{"compound": "K₃NbO₈", "space_group": "#121", "system": "+2% (110) biaxial strain, out-of-plane dimension fixed", "method": "optB88-vdW", "calculated E_gap [eV]": 2.75}
{"compound": "Ge₄SSe₃", "space_group": "#74", "method": "HSE03", "remark": "doubtful: the step to a band edge, which was taken from another method's bands, may not hold here", "calculated E_gap [eV]": 0.00, "experiment": "GeS0.25Se0.75 (alloy, Pnma): band gap = 1.27 eV (nanostructure, diffuse reflectance)"}